| crystal | space group | case | lab value | functional | remark | calculated electronic band gap [eV] |
|---|---|---|---|---|---|---|
| InAlBP3 | P3m1 | - | - | MS2 | - | 0.70 |
| Cd4HgS4Te | Imm2 | under biaxial strain of +1% in the (001) plane | - | DFT (LDA) | doubtful: the gap is so narrow that the bands may be crossed or inverted | 0.09 |
| MnAl2Te4 | I-42m | +1.12% shear strain between [001] and [110] | - | DFT-HSE06 | - | 2.04 |
| face-centered cubic iridium | - | - | band gap = 0 eV (a metal, no gap) | rMS-RPBEl | - | 0.00 |
| La2GeMoO8 | I-4 | +2.4% biaxial strain in the (001) plane, other dimensions held | - | revM06 | - | 5.98 |
| BaSrNiGa | R3m | at a pressure of 2 GPa | - | HSE03 | - | 0.00 |
| YMnCoGe2 | F222 | - | - | DFT-HSE06 | doubtful: the cell isn't fully relaxed | 0.00 |
| CaZrZnGa | F-43m | - | - | r2SCAN+SOC | - | 0.00 |
| Cu2InAlTe4 | I-4 | - | - | HSE12+SOC | - | 1.54 |
| Ba2Zn3CdO6 | C2 | - | - | GW (G₀W₀@PBEsol) | - | 2.34 |
| SrAu2 | Fd-3m | - | - | DFT-r2SCAN | - | 0.00 |
| ScMn2Si2 | I4/mmm | constrained to the DyMn2Si2 lattice | - | DFT-r2SCAN | - | 0.00 |
| YAgTe2 | Pmm2 | - | - | optB88-vdW | - | 0.00 |
| PNSe | P3_2 | - | - | DFT-HSE06 | - | 2.59 |
| Al2AsSb | R3m | +1% strain along the [11-20] axis, no transverse cell relaxation | - | CAM-B3LYP | - | 3.71 |
| Zr2Ir2BiSb | P-4m2 | - | - | DFT-HSE06 | - | 1.73 |
| hexagonal zinc(II) selenide | - | uniaxially strained by +1% along [1-100] | unstrained ZnSe (wurtzite, P63mc): band gap = 2.8 eV (0 K, direct) | DFT-HSE06 | - | 2.43 |
| GaAlAsSb | P3m1 | at a pressure of 6 GPa | - | DFT-HSE06 | - | 1.12 |
| niobium diphosphide (NbP2) | P6/mmm | - | - | DFT-HSE06 | - | 0.00 |
| Hg2Pb2AsP2Sb | C2 | constrained to the Cd2Pb2AsP2Sb lattice | - | DFT-HSE06 | - | 0.00 |
| InAu2Sb | R-3m | - | - | r2SCAN+SOC | - | 0.00 |
| YCrF6 | R-3 | under biaxial strain of -1.5% in the (0001) plane | - | DFT-HSE06 | - | 5.78 |
| In2Ga5As7 | I-4m2 | - | - | DFT-HSE06 | - | 0.93 |
| 2H-tin(IV) sulfide | P-3m1 | - | band gap = 2.2 eV (2H, indirect) | evGW0@r2SCAN | - | 2.60 |
| Ag5Al | P4/mmm | uniaxially strained by +1.5% along [100] | - | DFT-HSE06 | - | 0.00 |
| TiNbMoGa | P4mm | - | - | DFT-HSE06 | - | 0.00 |
| bismuth oxyselenide (Bi2O2Se) | I4/mmm | at a pressure of 5 GPa | - | DFT (LDA) | - | 0.52 |
| Mg5S4Te | I-4m2 | - | - | PBE0-1/3 | - | 3.72 |
| MgHfN2 | R-3m | at a pressure of 10 GPa | - | DFT-HSE06 | - | 2.15 |
| PbFCl-type lanthanum fluoride selenide | P4/nmm | - | band gap = 2.2 eV | RS-DDH | - | 2.25 |
| Cu7Te | Fm-3m | constrained to the Pd7Te lattice | - | DFT-r2SCAN | - | 0.00 |
| AlPSe4 | I-4 | on the lattice of AlPS4 | - | TASK | - | 1.72 |